B3LYP run on Ce2O3 in P-3m1 finished: spin magnetic moment μ_S on the cerium atom = 0.93 μB
r2SCAN run on Mo2S3 in P21/m finished: atomic volume = 16.7 Å³/atom [expt.: volume = 16.48 Å³/atom (diffraction)]
HSEsol run on fluorite EuF2 finished: a = 5.776 Å [expt.: a = 5.808 Å (fluorite type (C1))]
revTPSS run on BaMnO3 in P63mc finished: atomic volume = 13.4 Å³/atom [expt.: BaMnO3 (P63/mmc): volume = 13.54 Å³/atom (diffraction)]
HSEsol run on HgIn2Te4 in I-42m finished: second-order elastic constant C33 = 40.4 GPa, second-order elastic constant C44 = 19.7 GPa, second-order elastic constant C66 = 27.2 GPa [expt.: C33 = 44.7 GPa (defect stannite, single crystal, 77 K, ultrasonic), C44 = 21.4 GPa (defect stannite, single crystal, 77 K, ultrasonic), C66 = 24.1 GPa (defect stannite, single crystal, 77 K, ultrasonic)]
BEEF-vdW run on AlB2-type TiB2 in P6/mmm finished: G (polycrystalline average) = 259 GPa, polycrystalline Young's modulus E = 580 GPa, polycrystalline Poisson's ratio ν = 0.122, second-order elastic constant C11 = 652 GPa, second-order elastic constant C12 = 67.9 GPa, second-order elastic constant C13 = 108 GPa [expt.: shear modulus = 259 GPa (hexagonal, average shear modulus), Young's modulus = 560 GPa (298 K), Poisson's ratio = 0.11 (298 K), C11 = 690 GPa (single crystal), C12 = 56.5 GPa (single crystal, 300 K, rectangular parallelepiped resonance), C13 = 95.25 GPa (single crystal, 300 K)]
RPBE run on Zr2InC MAX phase in P63/mmc finished: second-order elastic constant C33 = 204 GPa, second-order elastic constant C44 = 69.3 GPa, second-order elastic constant C66 = 91.1 GPa
BLYP run on rock-salt FeO finished: calculated VBM–CBM gap = 0.00 eV
HSE06+D3 run on BaFe2Se3 in Pnma finished: atomic volume = 24.2 Å³/atom [expt.: volume = 25.21 Å³/atom (300 K, diffraction)]
PBE0 run on BGO (Bi4Ge3O12) finished: ε(0) = 14.1 [expt.: static permittivity = 16.3]
LDA run on Mn2Al3Si3O11(OH)3 in P21/m finished: spin magnetic moment μ_S on the manganese atom = 4.05 μB
PBEsol run on K4Si23 in Pm-3n finished: a = 10.261 Å [expt.: a = 10.275 Å (clathrate I)]
SCAN run on V2GeC in P63/mmc (remark: the same as without the splitting, since it is a metal in SCAN) finished: maximum phonon frequency at Γ with the non-analytical term correction = 675 1/cm
r2SCAN+D4 run on C15 GdFe2 in Fd-3m finished: a = 7.360 Å [expt.: a = 7.367 Å (as prepared, not degassed, possible hydrogen contamination)]
r2SCAN run on barringerite (Fe2P) finished: formation energy from the elements = -0.30 eV per atom [expt.: formation enthalpy = -39 kcal/mol, or -0.564 eV/atom (298 K)]
HSEsol run on double perovskite Ba2CoWO6 finished: ε(0) = 21.6 [expt.: Ba(Co0.5W0.5)O3 (alloy, Fm-3m): static permittivity = 19 (ceramic, microwave frequency)]
r2SCAN+rVV10 with independent particles and G0W0's gap run on chalcopyrite ZnSnAs2 in I-42d, on the r2SCAN+rVV10 structure (remark: at long wavelengths) finished: refraction index = 3.57, optical anisotropy Δn = 0.0290
PBE0 run on rock-salt SrSe finished: second-order elastic constant C33 = 101 GPa, second-order elastic constant C44 = 22.7 GPa, second-order elastic constant C66 = 22.7 GPa
PBE run on B1 CaSe finished: ε(0) = 12.6 [expt.: static permittivity = 7.8]
r2SCAN's gap plus its shift to 300 K, by r2SCAN's harmonic phonons, and in part a learned potential's expansion of a structure that it relaxed and DFT didn't run on ZnSe, on the r2SCAN structure finished: calculated VBM–CBM gap = 1.69 eV [expt.: band gap = 2.58 eV (sphalerite, at Γ)]
r2SCAN+D4 run on CaI2 in P-3m1 finished: a = 4.490 Å, unit-cell edge length c = 7.055 Å [expt.: a = 4.48 Å (CdI2 type)]
HSE06+D3 run on BaLa2In2Se7 in Pbam finished: formation energy from the elements = -1.72 eV per atom
HSE06+D3 run on GdAgGe in P-62m finished: formation energy from the elements = -0.77 eV per atom
r2SCAN0 run on C15 HfCo2 finished: formation energy from the elements = -0.22 eV per atom [expt.: formation enthalpy = -118 kJ/mol (by direct synthesis calorimetry)]